Computed values

Calculations on ReRu4Ir3 in P3m1 with PBEsol yield a volume of 14 Å3/atom.

Calculations on Y4AgHg2Cd in R-3m with MACE-MPA-0 (machine-learned potential) yield a lowest q = 0 optical phonon frequency ν_opt (minus sign if imaginary) of 47.42 cm^-1.

With WC, we obtain for Ag1 Cl2 Na1 in P4/mmm (ε_biax = +1.6% in the (110) plane) a computed band gap of 1.1 eV.

In the lab, CdS (F-43m) shows a volume of 24.81 Å³/atom (diffraction). Calculations on NaCl-type CdS with PBE yield a volume of 21 Å3/atom.